monoclinic Pb2Si2CGe3 (space group Pm)
functional: PBEsol
formation enthalpy: 0.42 eV atom⁻¹

RbK3VO4 (space group P-1)
functional: PBE+U
formation enthalpy: -2.01 eV atom⁻¹

trigonal ZrSiO4 (space group P321)
functional: MACE-MPA-0 (machine-learned potential)
formation enthalpy: -3.05 eV atom⁻¹
measured: ZrSiO4 (phase not stated): formation enthalpy -2033.4 kJ/mol (298 K)

SnGe4C (space group C2)
functional: SevenNet-l3i5 (machine-learned potential)
formation enthalpy: 0.44 eV atom⁻¹

trigonal Zn2MgS2Se (space group P3m1)
functional: PBE
formation enthalpy: -0.96 eV atom⁻¹

rhombohedral PtFeSi4 (space group R-3m)
functional: PET-OMat-S (machine-learned potential)
formation enthalpy: -0.41 eV atom⁻¹

Al3P2As (space group P3m1)
functional: PET-OMAD-S (machine-learned potential)
formation enthalpy: -0.52 eV atom⁻¹

InBAs2 (space group R3m)
functional: PBEsol
formation enthalpy: 0.27 eV atom⁻¹

orthorhombic CoInBaO4 (space group P212121)
functional: PBE+U
formation enthalpy: -2.00 eV atom⁻¹

tetragonal AlGaIn2Sb4 (space group P-4m2)
functional: PET-OMat-S+D3(BJ) (machine-learned potential)
formation enthalpy: -0.04 eV atom⁻¹

hexagonal NaF (space group P63/mmc)
functional: LDA
formation enthalpy: -2.81 eV atom⁻¹
measured: NaF (Fm-3m): formation enthalpy -575.4 kJ/mol (298 K, NIST-JANAF thermochemical tables)

LaYCu2Sb4 (space group P4mm)
functional: r2SCAN+rVV10
formation enthalpy: -0.78 eV atom⁻¹

monoclinic Mo2W2GeSi7 (space group Pm)
functional: PBEsol
formation enthalpy: -0.47 eV atom⁻¹

orthorhombic Bi2Ga2Cd (space group Cmmm)
functional: LDA
formation enthalpy: 0.17 eV atom⁻¹

tetragonal AlGaIn2P4 (space group I-4)
functional: PBEsol
formation enthalpy: -0.35 eV atom⁻¹

GaAlAs2 (space group Pmc21)
functional: PBEsol
formation enthalpy: -0.36 eV atom⁻¹

monoclinic LiNaC2 (space group C2/c)
functional: LDA
remark: doubtful: it includes the strain energy of another functional's geometry
formation enthalpy: 0.23 eV atom⁻¹

orthorhombic Zr2SrSnO6 (space group Cmmm)
functional: WC
formation enthalpy: -3.10 eV atom⁻¹

monoclinic MoNb3S4Se4 (space group Pm)
functional: PBE+D3(BJ)
formation enthalpy: -0.96 eV atom⁻¹

tetragonal Pb2SSe (space group P4/mmm)
functional: PBEsol
formation enthalpy: -0.55 eV atom⁻¹

Th5Sb3 (space group P63/mcm)
functional: PBEsol
formation enthalpy: -0.70 eV atom⁻¹

In7P4As3 (space group Cm)
functional: PBEsol+D3(BJ)
formation enthalpy: -0.13 eV atom⁻¹

monoclinic SnSi2C3 (space group Cm)
functional: PBEsol
remark: doubtful: it includes the strain energy of another functional's geometry
formation enthalpy: 0.21 eV atom⁻¹

rhombohedral Bi2GaIn (space group R-3m)
functional: r²SCAN
formation enthalpy: 0.10 eV atom⁻¹

CdHgSeTe (space group R3m)
functional: PET-OMAD-S (machine-learned potential)
formation enthalpy: -0.31 eV atom⁻¹

orthorhombic FeMn2AuO4 (space group Pmmm)
functional: PBE
remark: doubtful: it includes the strain energy of another functional's geometry
formation enthalpy: -0.65 eV atom⁻¹

hexagonal ZrBaSe3 (space group P63/mmc)
functional: PBEsol
formation enthalpy: -1.63 eV atom⁻¹

rhombohedral Cd3Ba3SiGe2 (space group R32)
functional: PBE
formation enthalpy: -0.42 eV atom⁻¹

zinc-blende GaSb (space group F-43m)
functional: r2SCAN+rVV10
formation enthalpy: -0.20 eV atom⁻¹
measured: formation enthalpy -41.8 kJ/mol, or -0.217 eV/atom (298 K)

ZnSO4 (space group F-43m)
functional: LDA
formation enthalpy: -1.56 eV atom⁻¹
measured: ZnSO4 (phase not stated): formation enthalpy -982.8 kJ/mol (298 K, anhydrous)

hexagonal Al2TiHf3C2 (space group P-6m2)
functional: r2SCAN+rVV10
remark: doubtful: it includes the strain energy of another functional's geometry
formation enthalpy: -0.80 eV atom⁻¹

monoclinic NbGeSiO6 (space group P2)
functional: r2SCAN+rVV10
remark: doubtful: it includes the strain energy of another functional's geometry
formation enthalpy: -2.35 eV atom⁻¹